Computed values

With DFT-r2SCAN, we obtain for cubic LiW6Ge (Pm-3, No. 200) an E_form of 0.3 eV per atom.
With DFT-r2SCAN, we obtain for hexagonal actinium chloride (P6_3/m, No. 176) an E_form of -2.9 eV per atom.
Calculations on hexagonal dysprosium aluminate (P6_3cm, No. 185) with r²SCAN+rVV10 yield an E_form of -3.6 eV per atom. Experimentally, DyAlO3 (perovskite, Pnma) has a formation enthalpy of -1794.6 kJ/mol, or -3.72 eV/atom (298 K).
With DFT-r2SCAN, we obtain for tetragonal Sc2ZrAg (P4/mmm, No. 123) an E_form of -0.1 eV per atom.
Calculations on orthorhombic Ac2Cu2O5 (Cmcm, No. 63) with DFT-r2SCAN yield an E_form of -2.4 eV per atom.
With r²SCAN+rVV10, we obtain for rhombohedral RbPt2Te3 (R-3m, No. 166) an E_form of -0.7 eV per atom.
With DFT-r2SCAN, we obtain for CaNiC (P42/mmc) an E_form of 0.0 eV per atom.
Calculations on monoclinic Ni5Zr3Te6 (Cm, No. 8) with r²SCAN+rVV10 yield an E_form of -0.6 eV per atom.
Calculations on cubic CeAu2Cd (Fm-3m, No. 225) with DFT-r2SCAN yield an E_form of -0.7 eV per atom.
With DFT-PBE, we obtain for Li5MnO4 (C2/m) an E_form of -1.9 eV per atom.
Calculations on tetragonal TbMn2Si2 (I4/mmm, No. 139) with DFT-PBE yield an E_form of -0.6 eV per atom.
Calculations on tetragonal W9B4P4 (P-4m2, No. 115) with DFT-r2SCAN yield an E_form of -0.3 eV per atom.
Calculations on cubic Ni3B4As4 (P-43m, No. 215) with DFT-PBE yield an E_form of 0.5 eV per atom.
With DFT-r2SCAN, we obtain for orthorhombic BaZnBi2 (Imm2, No. 44) an E_form of -0.6 eV per atom.
With r²SCAN+rVV10, we obtain for rhombohedral FrIF (R-3m, No. 166) an E_form of -1.9 eV per atom.
With DFT-HSE06, we obtain for tetragonal BaCu2F6 (I422, No. 97) an E_form of -2.6 eV per atom.
Calculations on B8 barium oxide with DFT-r2SCAN yield an E_form of -2.7 eV per atom. Experimentally, BaO (Fm-3m) has a formation enthalpy of -553.5 kJ/mol.
With r²SCAN+U, we obtain for V2MoO6 (C2/m) an E_form of -2.3 eV per atom.
With DFT-r2SCAN, we obtain for triclinic Y3AuO6 (P-1, No. 2) (spin-paired calculation) an E_form of -3.0 eV per atom.
Calculations on tetragonal Ti3RuC3 (P4/mmm, No. 123) with DFT-r2SCAN yield an E_form of -0.7 eV per atom.
With r²SCAN+U, we obtain for triclinic Rb2Co3F12 (P-1, No. 2) an E_form of -2.3 eV per atom.
Calculations on monoclinic SrCaBeZnSi2 (P2_1/m, No. 11) (spin-paired calculation) with DFT-r2SCAN yield an E_form of -0.4 eV per atom.
Calculations on CsPbI3 (R-3) with r²SCAN+rVV10 yield an E_form of -1.1 eV per atom. Experiment gives CsPbI3 (Pnma) a formation enthalpy of -538.9 kJ/mol (solution calorimetry in DMSO).
With DFT-r2SCAN, we obtain for rhombohedral HgHfO3 (R-3c, No. 167) an E_form of -2.4 eV per atom.
With HSEsol, we obtain for cubic KBa3GeCl3 (Pm-3m, No. 221) an E_form of -1.8 eV per atom.
With DFT-r2SCAN, we obtain for monoclinic TlWCl5 (C2/m, No. 12) an E_form of -1.0 eV per atom.
With r²SCAN+rVV10, we obtain for skutterudite cobalt triarsenide an E_form of -0.3 eV per atom.
With DFT-PBE, we obtain for cubic K4Na5Li3Bi4 (P-43m, No. 215) an E_form of -0.4 eV per atom.
Calculations on LaAuS2 (P63/mmc) with DFT-r2SCAN yield an E_form of -1.5 eV per atom.
With DFT-r2SCAN, we obtain for jeppeite (potassium hexatitanate) (C2/m, No. 12) an E_form of -3.2 eV per atom.
Calculations on monoclinic K8Ni2Mo3O16 (C2, No. 5) with DFT-r2SCAN yield an E_form of -2.0 eV per atom.
With DFT-r2SCAN, we obtain for YbO (Fm-3m) an E_form of -3.2 eV per atom.